{"compound": "Al2SiTe", "space_group": "I-42d", "method": "r2SCAN+rVV10", "calculated E_gap [eV]": 1.23}
{"compound": "FeSb2", "space_group": "Pnnm", "method": "hybrid DFT (HSE06)", "calculated E_gap [eV]": 0.00, "experiment": "band gap 0.03 eV (marcasite, electrical transport)"}
{"compound": "SrV2O5", "space_group": "Pmmn", "method": "r2SCAN+U", "calculated E_gap [eV]": 1.69}
{"compound": "YAlCO", "space_group": "P6_3mc", "method": "DFT (r2SCAN)", "calculated E_gap [eV]": 1.67}
{"compound": "SrCa2Ti2O7", "space_group": "I4/mmm", "method": "hybrid DFT (HSE06)", "calculated E_gap [eV]": 3.35}
{"compound": "Cu2CdSnTe2Se2", "space_group": "C2", "method": "hybrid DFT (HSE06)", "calculated E_gap [eV]": 0.68}
{"compound": "zinc-blende GaBi", "space_group": "F-43m", "method": "HSE06 with spin-orbit coupling", "calculated E_gap [eV]": 0.00}
{"compound": "BiThTe", "space_group": "P4/nmm", "method": "r2SCAN+rVV10", "calculated E_gap [eV]": 0.00}
{"compound": "CuFeO(PO4)", "space_group": "Pnma", "method": "hybrid DFT (HSE06)", "calculated E_gap [eV]": 3.66}
{"compound": "AgCuGa2Se4", "space_group": "I-42m", "method": "hybrid DFT (HSE06)", "calculated E_gap [eV]": 0.83}
{"compound": "Lu2MnTiO6", "space_group": "P2_1/c", "method": "hybrid DFT (HSE06)", "calculated E_gap [eV]": 3.30}
{"compound": "CuScSe2", "space_group": "I-42d", "method": "hybrid DFT (HSE06)", "calculated E_gap [eV]": 2.10}
{"compound": "Tl2HgSnSe4", "space_group": "I-42m", "method": "hybrid DFT (HSE06)", "calculated E_gap [eV]": 1.26, "experiment": "band gap 1.26 eV"}
{"compound": "TlLa3O6", "space_group": "Cmc21", "method": "hybrid DFT (HSE06)", "calculated E_gap [eV]": 3.16}
{"compound": "Li3V5O8", "space_group": "R-3m", "method": "hybrid DFT (HSE06)", "calculated E_gap [eV]": 1.27}
{"compound": "NbMo", "space_group": "Pm-3m", "method": "DFT (r2SCAN)", "calculated E_gap [eV]": 0.00}
{"compound": "BaMo2O6(SeO3)", "space_group": "P2_1", "method": "GW (G0W0@HSE06)", "calculated E_gap [eV]": 5.84}
{"compound": "Ca3P14", "space_group": "P2_1/c", "method": "DFT (r2SCAN)", "calculated E_gap [eV]": 1.66}
{"compound": "C3H9O3NS", "space_group": "P2_12_12_1", "method": "GW (G0W0@r2SCAN)", "calculated E_gap [eV]": 9.37}
{"compound": "La3Al5TaO14", "space_group": "C2", "method": "DFT (r2SCAN)", "calculated E_gap [eV]": 1.00}
{"compound": "half-Heusler LiMgSb", "method": "hybrid DFT (HSE06)", "calculated E_gap [eV]": 1.68}
{"compound": "CuFeO3", "space_group": "R-3", "method": "hybrid DFT (HSE06)", "calculated E_gap [eV]": 1.81}
{"compound": "RaSiN2", "space_group": "Cmce", "method": "hybrid DFT (HSE06)", "calculated E_gap [eV]": 3.81}
{"compound": "GaAlAsP", "space_group": "R3m", "method": "DFT (r2SCAN)", "calculated E_gap [eV]": 1.62}